First-principles data

[DFT-PBEsol] Al6TaTi (space group Cmmm, no. 65), substitutional Zr impurity at the Ti site, 1 out of 4: cell length a = 5.419 Å, cell length b = 8.600 Å, c-axis lattice parameter = 5.420 Å, mean dopant–neighbour distance over the 12 closest atoms = 2.857 Å, change in cell volume per atom = 1.248 %
[DFT (r2SCAN)] Sn6AlSi14Ge21 (space group Cm): cell length a = 6.975 Å, cell length b = 12.08 Å, c-axis lattice parameter = 23.40 Å
[DFT (LDA)] Na2ClBr (space group R-3m, no. 166): cell length a = 3.978 Å, c-axis lattice parameter = 19.49 Å
[DFT-PBEsol] Cr2BaAs2 (space group I4/mmm, no. 139) (remark: not the ground state): cell length a = 4.005 Å, c-axis lattice parameter = 12.89 Å, mass per unit volume = 6.285 g/cm3, mean nearest-neighbour distance = 2.609 Å, smallest interatomic separation = 2.412 Å; vs expt.: a = 3.967, c = 13.621 Å (Guinier powder XRD)
[PBE+D3(BJ)] LuYCl6 (space group C2, no. 5): cell length a = 6.769 Å, cell length b = 11.68 Å, c-axis lattice parameter = 6.377 Å, mass per unit volume = 3.354 g/cm3, mean nearest-neighbour distance = 2.600 Å, β angle of the conventional unit cell = 110.6 °
[DFT (r2SCAN)] Al3GaN4 (space group Cm, no. 8), substitutional Ge impurity at the Ga site (site 1 of 2), 1 out of 4: cell length a = 10.13 Å, cell length b = 6.275 Å, c-axis lattice parameter = 7.422 Å, mean dopant–neighbour distance over the 4 closest atoms = 1.999 Å, change in cell volume per atom = 1.220 %
[DFT-PBE] AlScN2 (space group P4/mmm, no. 123): cell length a = 3.058 Å, c-axis lattice parameter = 4.343 Å, mass per unit volume = 4.086 g/cm3, mean nearest-neighbour distance = 2.162 Å, smallest interatomic separation = 2.162 Å
[DFT (LDA)] PtCuAl4 (space group I422), Cd substituting for Al, 1 in 16: cell length a = 6.080 Å, c-axis lattice parameter = 4.920 Å, mean dopant–neighbour distance over the 15 closest atoms = 3.001 Å, change in cell volume per atom = 1.232 %
[DFT-PBE] NiAs-type manganese antimonide (space group P63/mmc, no. 194): cell length a = 4.093 Å, c-axis lattice parameter = 5.600 Å, mass per unit volume = 7.223 g/cm3, mean nearest-neighbour distance = 2.747 Å, smallest interatomic separation = 2.747 Å; vs expt.: a = 4.13, c = 5.79 Å (NiAs type (B8)), density = 6.9 g/cm³ (hexagonal, 298 K)
[DFT-PBEsol] BiSbSe3, substitutional Mg impurity at the Bi site in a sheet, 1 out of 4: cell length a = 3.992 Å, cell length b = 6.987 Å, thickness d from the bottommost to the topmost atom = 6.951 Å, mean dopant–neighbour distance over the 6 closest atoms = 2.778 Å, change in the in-plane area per atom = -1.891 %
[PBE+D3(BJ)] SnSSe (space group P3m1, no. 156), substitutional P impurity at the S site (site 2 of 3), 1 out of 12: cell length a = 3.779 Å, c-axis lattice parameter = 17.38 Å, mean dopant–neighbour distance over the 3 closest atoms = 2.617 Å, change in cell volume per atom = -1.545 %
[DFT-PBEsol] cotunnite-type calcium hydride: cell length a = 5.805 Å, cell length b = 3.529 Å, c-axis lattice parameter = 6.677 Å, mass per unit volume = 2.044 g/cm3, mean nearest-neighbour distance = 2.267 Å, smallest interatomic separation = 2.213 Å; vs expt.: a = 5.97, b = 3.602, c = 6.834 Å (150 K, diffraction, on the paper's own axes), density = 1.9 g/cm³ (orthorhombic, calculated from unit cell)